Calculated properties

Q: What does r2SCAN+rVV10 give for AlZnSbSe (Pca2₁)?
A: The average volume per atom is 25.6 Å³ per atom.

Task: estimate the DFT (r2SCAN) result for ZrTi2Nb (P6/mmm).
Answer: average volume per atom 19.2 Å³ per atom

Q: What does r2SCAN+rVV10 give for LaYHfSe5 (P21/c)?
A: The average volume per atom is 23.8 Å³ per atom.

Q: What does DFT (r2SCAN) give for 6H-OsBaO₃ (P6₃/mmc)?
A: The average volume per atom is 13.4 Å³ per atom.

Task: estimate the DFT (r2SCAN) result for ZrNbMoN5 (P21).
Answer: average volume per atom 13.3 Å³ per atom

Q: What does r2SCAN+rVV10 give for InLiI₄ (P2₁/c)?
A: The average volume per atom is 37.8 Å³ per atom.
As measured, InLiI4 (P21/c) has a volume of 40.04 Å³/atom (diffraction).

Task: estimate the r2SCAN+U+rVV10 result for Ga₃BiO₆ (P2₁2₁2₁) (spin-restricted).
Answer: average volume per atom 11.0 Å³ per atom

Task: estimate the DFT (r2SCAN) result for Co₄Fe₃Lu₂B₃ (P6/mmm).
Answer: average volume per atom 11.5 Å³ per atom

Task: estimate the r2SCAN+rVV10 result for CoMgTe₃ (P2₁).
Answer: average volume per atom 25.7 Å³ per atom

Q: What does DFT (r2SCAN) give for ScGeNbO₆ (Pbca)?
A: The average volume per atom is 10.4 Å³ per atom.

Task: estimate the DFT (r2SCAN) result for BePt₄Pd₆Co₄ (I4/mmm).
Answer: average volume per atom 13.5 Å³ per atom

Task: estimate the DFT (r2SCAN) result for WB₆ (P1̄).
Answer: average volume per atom 8.4 Å³ per atom

Task: estimate the r2SCAN+U+rVV10 result for MoTa₂O₇ (C2/c).
Answer: average volume per atom 11.7 Å³ per atom

Q: What does DFT (r2SCAN) give for Sn₂Ge (P4₂/ncm)?
A: The average volume per atom is 31.9 Å³ per atom.

Task: estimate the DFT (r2SCAN) result for HfSc₂N (P6₃/mmc).
Answer: average volume per atom 17.7 Å³ per atom

Task: estimate the DFT (r2SCAN) result for PtIr₂RuW (Cm).
Answer: average volume per atom 14.5 Å³ per atom

Task: estimate the r2SCAN+rVV10 result for Al₂FeZnTe₆ (P1) (spin-restricted).
Answer: average volume per atom 29.6 Å³ per atom

Task: estimate the r2SCAN+rVV10 result for InCuGe₂P₄ (P4̄2c).
Answer: average volume per atom 20.5 Å³ per atom

Task: estimate the r2SCAN+U result for MnCu₂GeO₄ (Pmn2₁).
Answer: average volume per atom 12.2 Å³ per atom

Task: estimate the DFT (r2SCAN) result for Fe₂TiAs (I4/mmm).
Answer: average volume per atom 12.2 Å³ per atom

Task: estimate the DFT (r2SCAN) result for NbCrCa₂N₄ (P2/m).
Answer: average volume per atom 11.7 Å³ per atom

Q: What does r2SCAN+U give for FeMnF₆ (P1̄)?
A: The average volume per atom is 12.4 Å³ per atom.

Task: estimate the DFT (r2SCAN) result for Sr2MgIn2N4 (C2/m).
Answer: average volume per atom 16.3 Å³ per atom

Task: estimate the r2SCAN+rVV10 result for WMg₂Se₅ (Pnnm).
Answer: average volume per atom 30.1 Å³ per atom